{"compound": "PdNb2S6", "space_group": "C2/m", "method": "r²SCAN+D3(BJ)", "formation energy [eV per atom]": -1.03}
{"compound": "1T-HfS2", "space_group": "P-3m1", "system": "sheet, 2 layers", "method": "r²SCAN", "electron effective mass [electron masses]": 0.47}
{"compound": "In2CO", "space_group": "P-6m2", "system": "(11-20) surface, 3.9 Å film", "method": "LDA", "remark": "doubtful: it includes the strain energy of another functional's geometry", "surface energy [J/m²]": 0.89}
{"compound": "Mg2Hg2ZnTe5", "space_group": "Cm", "system": "(010) surface, 6.8 Å film", "method": "WC", "remark": "doubtful: it includes the strain energy of another functional's geometry", "surface energy [J/m²]": 0.33}
{"compound": "AsTe", "space_group": "P6₃/mmc", "method": "MACE-MPA-0 (machine-learned potential)", "volume [Å³ per atom]": 25.9}
{"compound": "gallium(II) sulfide (GaS)", "space_group": "P-6m2", "system": "two-dimensional crystal, 1 layer", "method": "HSE06@PBE", "ionization energy [eV]": 6.73, "measured": "GaS (P63/mmc): ionisation energy = 6.5 eV (ultraviolet photoemission in ultrahigh vacuum)"}
{"compound": "TiNbCo3Al3", "space_group": "R-3m", "system": "Mn substituting for Co, 1 in 12", "method": "PBEsol", "density of states within about 0.4 eV of the Fermi level [states/eV per atom]": 0.759, "spin polarisation near the Fermi level [%]": -4.71, "largest spin moment on one atom [μB]": 2.230}
{"compound": "ferroelectric LN (11-20)", "system": "7.6 Å film", "method": "HSE06@PBE", "electron affinity [eV]": 3.64, "measured": "LiNbO3 (R3c): electron affinity = 1.5 eV"}
{"compound": "GaIn₂PSb₂", "space_group": "I-4m2", "method": "LDA", "volume [Å³ per atom]": 28.7}
{"compound": "sodium metathioborate (NaBS₂)", "space_group": "P2₁/c", "system": "(110) surface, 8.5 Å film", "method": "SCAN", "remark": "doubtful: it includes the strain energy of another functional's geometry", "surface energy [J/m²]": 0.33}
{"compound": "Ti-Ta-Ru compound TiTa₂Ru₃", "space_group": "P4/mmm", "system": "(101) surface, 5.8 Å film", "method": "PBEsol", "surface energy [J/m²]": 2.95}
{"compound": "Cu2Al3", "space_group": "R-3m", "system": "(10-11) surface, 9.8 Å film", "method": "PBE", "mean distance to the nearest neighbour [Å]": 2.525, "distance between the film's outermost nuclei [Å]": 8.454, "shortest distance between two atoms [Å]": 2.454}
{"compound": "InAlSc₂Y₂N₆", "space_group": "Cm", "method": "r²SCAN", "hole mass (harmonic mean over directions) [m_e]": 0.523, "energy of mixing from Y2Sc3InN6 and Y2Al3InN6 in the C2/m structure [meV/atom]": 42.21}
{"compound": "GaNbO4", "space_group": "C2/m", "method": "HSE06@PBE", "computed smallest direct gap [eV]": 5.851}
{"compound": "chalcopyrite silver gallium telluride", "method": "r²SCAN", "elastic constant C44 [GPa]": 24.21, "Poisson's ratio (Hill average)": 0.329, "longitudinal speed of sound in a polycrystal [km/s]": 3.460, "transverse speed of sound in a polycrystal [km/s]": 1.747, "elastic Debye temperature [K]": 186.2, "measured": "longitudinal speed of sound = 2.99 km/s, Debye temperature = 182 K (calorimetric, low-temperature heat capacity)"}
{"compound": "CdHgSSe", "space_group": "P3m1", "system": "(11-20) surface, 8.6 Å film", "method": "HSE06+D3(BJ)", "computed smallest direct gap [eV]": 2.008}
{"compound": "indium gallium aluminum sulfide (InGaAl₂S₆)", "space_group": "Cm", "system": "(010) surface, 5.5 Å film", "method": "PBE", "electron affinity [eV]": 4.00}
{"compound": "V-Pt-Ni compound VPtNi", "space_group": "Pmmm", "system": "(110) surface, 8.5 Å film", "method": "PBE", "remark": "doubtful: it includes the strain energy of another functional's geometry", "surface energy [J/m²]": 2.23}
{"compound": "MgAg2La", "space_group": "Fm-3m", "system": "(110) surface, 10.1 Å film", "method": "PBEsol", "computed band gap [eV]": 0.00}
{"compound": "InGaSeTe", "space_group": "P3m1", "system": "sheet, 1 layer", "method": "r²SCAN", "remark": "doubtful: it includes the strain energy of another functional's geometry", "formation energy [eV per atom]": -0.55}
{"compound": "indium (In)", "space_group": "Im-3m", "method": "PBE+D3(BJ)", "density of states within about 0.2 eV of the Fermi level [states/eV per atom]": 0.474, "mean Fermi velocity [10⁵ m/s]": 14.51}
{"compound": "Lu-Pt-In-Sn compound Lu₃Pt₃InSn₂", "space_group": "Amm2", "method": "PBE", "volume [Å³ per atom]": 21.3}
{"compound": "SnHfSe₂Te₂", "space_group": "Pm", "method": "PBE+D3(BJ)", "volume [Å³ per atom]": 28.4}
{"compound": "TiWAs2", "space_group": "Imm2", "system": "neutral As vacancy (next to 2 Ti and 4 W), under +1% of biaxial strain in the (010) plane ({100} on the underlying tetragonal axes), 36-atom cell", "method": "PBEsol", "remark": "doubtful", "net spin moment of the cell [μB]": 0.199, "largest spin moment on one atom [μB]": 0.019}